{"compound": "Zn3MgO4", "space_group": "Pm-3m", "method": "PW91", "computed largest spacing between adjacent energy levels near the Fermi level [eV]": 1.247, "computed highest occupied to lowest unoccupied eigenvalue gap [eV]": 1.247, "measured": "Zn3MgO4 (alloy, P63mc): band gap 3.83 eV (film, optical absorption)"}
{"compound": "Ru5NbTi4(101) surface", "space_group": "P4/m", "system": "11.2 Å slab", "method": "GGA-PBEsol", "electronic density of states near the Fermi level (within about 0.2 eV) [states/eV per atom]": 0.677}